Crystal	Space group	Case	experimental value	Functional	Remark	Result
L1₁-ordered PtCu	-	+1% biaxial strain parallel to (0001)	-	SCAN	-	calculated band gap 0.00 eV
Pt$_{2}$Fe$_{3}$	I4/mmm, #139	-	-	PBEsol	doubtful: it includes the strain energy of another functional's geometry	formation energy -0.06 eV per atom
SnOS	P213	+3% uniaxial strain along [110], other dimensions held	-	B3LYP	-	calculated smallest direct gap 1.057 eV
B$_{2}$NP	P-6m2, #187	-	-	rev-vdW-DF2	-	bulk modulus 91 GPa
Al$_{2}$SeS	-	2D sheet, both in-plane lattice constants changed by +1%	-	HSE06@PBE	doubtful	ionization potential 6.43 eV
Li2TaNbO6	R3	-1% uniaxial strain along [0001]	-	PBEsol	-	lattice constant a 5.153 Å; lattice constant c 13.66 Å; density 6.088 g/cm³; mean distance to the nearest neighbour 1.932 Å; shortest distance from Nb to its first shell of neighbours 1.899 Å; longest distance from Nb to its first shell of neighbours 2.077 Å
WMoAl$_{10}$	P312, #149	-2% biaxial strain parallel to (10-10)	-	EAM (force field)	-	energy relative to the unstrained cell 4.323 meV/atom; mean in-plane stress, positive in tension -2.031 GPa
Ga$_{4}$S$_{3}$Te$_{3}$	Immm, #71	-	-	r2SCAN+rVV10	-	density of states within about 0.2 eV of the Fermi level 0.392 states/eV per atom
SnMgO$_{2}$	P4mm, #99	-	-	r2SCAN+rVV10	-	calculated smallest direct gap 2.464 eV
RbTe$_{2}$O$_{6}$	Fd-3m, #227	-	-	PBE	-	volume 16.2 Å³ per atom
HfZr$_{2}$Nb$_{2}$O$_{10}$	R-3m, #166	+2% biaxial strain parallel to (0001)	-	PBE	-	lattice constant a 3.648 Å; lattice constant c 42.77 Å; density 7.142 g/cm³; mean distance to the nearest neighbour 2.164 Å; shortest distance from O to its first shell of neighbours 2.126 Å; longest distance from O to its first shell of neighbours 2.587 Å
Al$_{8}$P$_{5}$As$_{3}$	Pm, #6	-	-	PBE0@PBE	-	calculated smallest direct gap 3.090 eV
AuAlO$_{2}$	I4mm, #107	at p = 8 GPa	-	r2SCAN+D3(BJ)	-	volume 13.2 Å³ per atom
cubic KNbO$_{3}$	-	-	-	RPBE	doubtful	hole mass (harmonic mean over directions) 1.552 m_e
La$_{2}$Sb	I4/mmm, #139	+2% biaxial strain parallel to (001)	unstrained La2Sb (I4/mmm): band gap = 0 eV (a metal, no gap)	PBE	-	calculated band gap 0.00 eV
HfTiNbN$_{3}$	P3m1, #156	-	-	PET-OMAD-S (machine-learned potential)	-	elastic constant C44 195.9 GPa; Poisson's ratio (Hill average) 0.280; longitudinal speed of sound in a polycrystal 6.962 km/s; transverse speed of sound in a polycrystal 3.849 km/s; elastic Debye temperature 584.6 K
GeSiO$_{4}$	C222$_{1}$, #20	sheared by +3.6% between the [010] and [100] axes	-	PET-OMAD-S (machine-learned potential)	-	energy relative to the unstrained cell 1.413 meV/atom; shear stress 0.892 GPa
Ge$_{5}$Si$_{2}$C	P3m1, #156	ε_[11-20] = +1.5%, uniaxial	-	PBEsol	-	volume 19.6 Å³ per atom
Hf$_{3}$CN$_{2}$	C2/m, #12	-	-	PBEsol	-	volume 11.6 Å³ per atom
GeSn$_{7}$	P-43m, #215	-	-	LDA	-	density of states within about 0.2 eV of the Fermi level 0.087 states/eV per atom
delafossite CuInO$_{2}$	-	+0.75% biaxial strain parallel to (0001)	-	r2SCAN	-	lowest optical phonon at the zone centre (negative if imaginary) 127.5 cm⁻¹
Li$_{3}$As	P6/mmm, #191	-	-	HSE06	-	calculated band gap 1.51 eV
GeSi4	R3m	-	-	GFN1-xTB (tight binding)	-	volume 22.4 Å³ per atom
Ag$_{3}$TaSb$_{2}$O$_{9}$	P-3m1, #164	-	-	LDA	-	formation energy -1.45 eV per atom
tetragonal Mn2Sb	P4/nmm	-	ordered moment = 2.1 μB (Cu2Sb type, for Mn, Mn1 site, antiparallel to Mn2)	PBE	not the ground state	density of states within about 0.2 eV of the Fermi level 0.907 states/eV per atom; spin polarisation near the Fermi level -43.41 %; largest spin moment on one atom 3.117 μB
BeBrCl	Ima2, #46	-	-	LDA	doubtful	hole mass (harmonic mean over directions) 4.131 m_e
SiMoTa2O8	P-4m2	-	-	PBE	-	volume 10.5 Å³ per atom
W$_{4}$S$_{5}$Se$_{3}$	P1, #1	-	-	GFN1-xTB (tight binding)	-	volume 17.5 Å³ per atom
In$_{4}$TeSe$_{2}$S	-	2D sheet	-	PBEsol	-	calculated band gap 1.29 eV
TaNb$_{3}$P$_{4}$	C2, #5	-	-	PET-OMAD-S (machine-learned potential)	-	formation energy -1.09 eV per atom
LiScF4	R-3m	-	-	SevenNet-l3i5 (machine-learned potential)	-	formation energy -3.55 eV per atom
GeBiGaS4	I-4m2	at 0.5 GPa	-	PBE	-	lattice constant a 5.457 Å; lattice constant c 10.45 Å; density 5.119 g/cm³; mean distance to the nearest neighbour 2.578 Å; shortest distance from S to its first shell of neighbours 2.374 Å; longest distance from S to its first shell of neighbours 2.733 Å